First-principles data

1. intermetallic La2MgAl3 (space group R-3m): r2SCAN volume 24 Å³/atom
2. γ-Ge3N4: r2SCAN+rVV10 volume 10 Å³/atom
3. magnesium manganese selenide Mg3MnSe4 (space group P-43m): r2SCAN+rVV10 volume 26 Å³/atom
4. indium gallium telluride InGa2Te3 (space group C2/m): r2SCAN volume 34 Å³/atom
5. calcium bismuth sulfide CaBi4S7 (space group C2/m): r2SCAN+rVV10 volume 25 Å³/atom
6. erbium iridium germanide ErIrGe (space group Pnma): r2SCAN volume 18 Å³/atom
7. intermetallic NdCd6 (space group P4/mmm): r2SCAN volume 25 Å³/atom
8. intermetallic Ca3Ga4 (space group Immm): r2SCAN volume 25 Å³/atom
9. Bi2OS2 (space group P4/nmm): vdW-DF-cx volume 22 Å³/atom
10. ZrGe2O6 (space group P-31m): r2SCAN volume 10 Å³/atom
11. zinc hafnium nitride ZnHf4N3 (space group P63/mmc): r2SCAN volume 14 Å³/atom
12. A15 V3Si (space group Pm-3n): r2SCAN volume 13 Å³/atom; vs measured: volume = 13.03 Å³/atom (diffraction)
13. antiperovskite AlY3C: r2SCAN volume 23 Å³/atom
14. SrSbSe2F (space group P4/nmm): rev-vdW-DF2 volume 24 Å³/atom
15. cubic K2SiH6 (space group Fm-3m): r2SCAN+rVV10 volume 13 Å³/atom
16. Na5GaGe2 (space group Ibam): r2SCAN volume 22 Å³/atom